Calculated properties

Task: estimate the SOGGA result for Al3BNP3 (Cm, monoclinic).
Answer: G_VRH 57.24 GPa, VRH-averaged elastic modulus E 145.7 GPa, Poisson's ratio (Voigt–Reuss–Hill average) 0.273, speed of sound (longitudinal, polycrystalline) 8.261 km/s, S-wave velocity of the polycrystalline material 4.616 km/s and Θ_D (elastic) 615.6 K

Q: What does HSE06 give for BaB2HfO6 (R-3, rhombohedral)?
A: The effective mass of electrons is 1.17 mₑ.

Q: What does r2SCAN+D3(BJ) give for Sn3GeS2Se6 (P3m1, trigonal) (under biaxial strain of +1.6% in the (0001) plane, other dimensions fixed) (remark: without LO-TO splitting)?
A: The highest optical phonon frequency at Γ is 321 cm^-1.

Task: estimate the HSE06 result for TaNbRu4Rh2 intermetallic (P4/mmm, tetragonal).
Answer: calculated band gap 0.00 eV

Q: What does r2SCAN-L give for MoIr (P4/mmm) (on the lattice of VIr)?
A: The average DOS within approximately ±0.2 eV of the Fermi level is 0.454 states/eV per atom and the average Fermi velocity is 7.829 10⁵ m/s.

Q: What does rVV10 give for SbN2SeS (C2/m, monoclinic)?
A: The calculated band gap is 0.00 eV.

Task: estimate the AFQMC result for InAlBAs3 (Cm).
Answer: cohesive energy 3.723 eV per atom

Q: What does r2SCAN give for A15 V3Au (Pm-3n) (+2.4% biaxial strain in the (001) plane, other dimensions held) (remark: doubtful: the average over energy may be far from the value at the Fermi level itself, and can even change the other way)?
A: The average DOS within approximately ±0.2 eV of the Fermi level is 1.669 states/eV per atom.

Task: estimate the r2SCAN result for Ga4GeSb2Se (I-42m, tetragonal) (remark: without LO-TO splitting).
Answer: highest optical phonon frequency at Γ 265 cm^-1

Q: What does PBEsol give for GeSiO4 (P2221)?
A: The bulk elastic modulus is 27 GPa.

Task: estimate the OFR2 result for TiNbRu6 intermetallic (P4/mmm, tetragonal).
Answer: heat of formation -0.16 eV per atom

Q: What does PET-OMat-S (machine-learned potential) give for rubidium lithium selenide (RbLiSe) (P4/nmm, tetragonal)?
A: The maximum phonon frequency at Γ (simulation cell) is 339.0 cm^-1.

Q: What does HSE12s give for gray tin (Sn) (+6.75% shear deformation between [110] and [001])?
A: The average DOS within approximately ±0.2 eV of the Fermi level is 0.042 states/eV per atom.

Q: What does MACE-MPA-0 (machine-learned potential) give for Sr2HfPtO6 (C2/m)?
A: The average volume per atom is 13.3 Å³ per atom.

Task: estimate the SG4 result for Cs3SeO4H (P-43m, cubic).
Answer: lowest q = 0 optical phonon frequency ν_opt (minus sign if imaginary) 27.92 cm^-1, average high-frequency dielectric constant 2.736, zero-frequency electronic refractive index (directional average) 1.654 and birefringence (n_e − n_o) 0.000

Q: What does PET-OMAD-S (machine-learned potential) give for tin zinc selenide (Sn4ZnSe5) (I4, tetragonal)?
A: The lowest q = 0 optical phonon frequency ν_opt (minus sign if imaginary) is 14.51 cm^-1.

Q: What does r2SCAN give for Mo2Al3 intermetallic (Fdd2, orthorhombic) (in the Nb2Al3 lattice)?
A: The nearest-neighbor distance averaged over all atoms is 2.663 Å and the mean distance between the molybdenum site and the 13 closest atoms is 2.939 Å.

Q: What does r2SCAN give for Rh2Co3Ni intermetallic (C2/m, monoclinic) (+2% axial strain along [001] at fixed cross-section)?
A: The net magnetization is 1.40 μB/atom.

Task: estimate the r2SCAN result for Ir2NiCuAl4 intermetallic (Cmmm, orthorhombic).
Answer: unit-cell edge length a 5.912 Å, length of lattice vector b 11.81 Å, c 2.954 Å, ρ 9.901 g/cm3 and nearest-neighbor distance averaged over all atoms 2.530 Å

Q: What does r2SCAN give for YNi2In (P63/mmc)?
A: The average volume per atom is 17.6 Å³ per atom.

Q: What does LDA give for AlLa2Y intermetallic (P4mm, tetragonal) (remark: doubtful: it relaxed to a cell whose proportions differ from the given one's by over 8%)?
A: The heat of formation is -0.19 eV per atom.

Task: estimate the PBEsol result for Hf2NiAu intermetallic (P4mm, tetragonal).
Answer: average volume per atom 17.2 Å³ per atom

Experiment gives RbTaO3 (C2/m) a volume of 16.53 Å³/atom (diffraction).
Task: estimate the r2SCAN result for rubidium tantalum oxide (RbTaO3) (R-3, rhombohedral).
Answer: average volume per atom 16.3 Å³ per atom

Task: estimate the PET-OMAD-S (machine-learned potential) result for NaAu intermetallic (Cmcm, orthorhombic).
Answer: heat of formation -0.18 eV per atom